Calculated properties

r²SCAN predicts that AuIrTi$_{4}$ (space group P4/mmm) has a frequency of the lowest Γ-point optical mode (negative values denote imaginary frequencies) of 70.12 cm⁻¹. PBEsol predicts that IrNiCu (space group I4mm) (at 5 GPa) (remark: without LO-TO splitting) has a maximum zone-center phonon frequency (no LO-TO splitting) of 278 cm⁻¹. PBEsol gives SSbSc$_{2}$ (space group P-6m2) a computed band gap of 0.00 eV. LDA predicts that Hf$_{2}$NbZn (space group P4/mmm) has a V/N of 17.8 Å³/atom. PBEsol predicts that MgAg2GeSe4 (space group I-4) has a frequency of the lowest Γ-point optical mode (negative values denote imaginary frequencies) of 19.08 cm⁻¹. HSE06 gives AsGe$_{2}$Ti$_{3}$Zr$_{3}$ (space group P-62m) (+2% biaxial strain parallel to (0001)) a computed band gap of 0.00 eV. PBEsol predicts that PbSSeSn (space group Pmm2) has a bulk elastic modulus of 47 GPa. rev-vdW-DF2 gives Ga$_{2}$S$_{2}$Se$_{2}$Sr (space group Cccm) (remark: doubtful: it includes the strain energy of another functional's geometry) a heat of formation of -1.14 eV per atom. G0W0+BSE predicts that Rb2ZnH4 (space group I4/mmm) has a refractive index at 589 nm including excitonic effects of 2.122. HSE06 gives Ca$_{2}$O$_{3}$Sr (space group P-3m1) (P = 4 GPa) a computed band gap of 4.94 eV. HSE06 predicts that AgCuHf (space group P4/nmm) (remark: without LO-TO splitting) has a maximum zone-center phonon frequency (no LO-TO splitting) of 186 cm⁻¹. BEEF-vdW gives AgPtRuTi (space group Pmmm) an average DOS within approximately ±0.2 eV of the Fermi level of 0.972 states/eV per atom and a Fermi velocity averaged over the Fermi surface of 2.656 10⁵ m/s. vdW-DF-cx predicts that GeNiPt (space group F-43m) (remark: doubtful: it includes the strain energy of another functional's geometry) has a heat of formation of -0.16 eV per atom. r²SCAN gives BeMg$_{4}$S$_{3}$Te$_{2}$ (space group R3m) a heat of formation of -1.14 eV per atom. PBEsol gives CaZrTiPt2 (space group I-4m2) a V/N of 21.2 Å³/atom. DD-RSH-CAM gives AsLiSr (space group P6$_{3}$/mmc) a computed min. direct gap of 1.961 eV and a median of the optical transition energies of 4.293 eV. rVV10 gives ZrTe2S6 (space group C2/m) (-2% biaxial strain in the (001) plane) a frequency of the lowest Γ-point optical mode (negative values denote imaginary frequencies) of 27.24 cm⁻¹. PET-OMat-S (machine-learned potential) gives Cu$_{2}$Se$_{3}$Si (space group Imm2) a V/N of 21.3 Å³/atom. DSH gives CuAlSe2 (space group P63/mmc) a computed band gap of 2.21 eV. Experimentally, CuAlSe2 (chalcopyrite, I-42d) has a band gap of 2.71 eV. HSE06 predicts that CaIrLa$_{2}$ (space group R3m) (P = 2 GPa) has a V/N of 35.4 Å³/atom. HSE06 predicts that C$_{4}$Nb$_{2}$VW (space group Pmm2) has a computed band gap of 0.00 eV. r²SCAN predicts that MoPd$_{3}$ (space group I4/mmm) has a bulk elastic modulus of 231 GPa. BEEF-vdW predicts that SrRuTeO6 (space group P312) has a net spin moment of 0.22 μB/atom. RPA@r2SCAN gives CaLaAsSe (space group R3m) a heat of formation of -1.90 eV per atom. r2SCAN+SOC predicts that Ta8CuRuRh2 (space group I4/mmm) has a V/N of 16.5 Å³/atom. r²SCAN gives Au$_{2}$Cl$_{4}$Zn (space group I-4) a heat of formation of -0.55 eV per atom. rev-vdW-DF2 predicts that Ge2SeTe (space group R3m) (+3% biaxial strain in the (0001) plane) has a strain energy E$_{s}$ of 11.55 meV per atom and a mean in-plane normal stress in the tension-positive convention of 2.258 GPa. AM05+U predicts that Ir$_{2}$La (space group Fd-3m) has a V/N of 18.5 Å³/atom. When Ir2La (Fd-3m) is measured, the volume is 18.92 Å³/atom (diffraction). LDA gives CdPb$_{3}$Se$_{4}$ (space group C2/m) (-2.25% biaxial strain parallel to (010)) a strain energy E$_{s}$ of 8.884 meV per atom and a mean in-plane normal stress in the tension-positive convention of -2.488 GPa. PBEsol gives Ba$_{2}$GaO$_{6}$V (space group Fm-3m) a V/N of 12.1 Å³/atom. SCAN predicts that ZrTa2 (space group Fd-3m) has a V/N of 19.7 Å³/atom. PET-OMAD-S (machine-learned potential) predicts that Mg3YCu4 (space group P4/mmm) has a bulk elastic modulus of 71 GPa.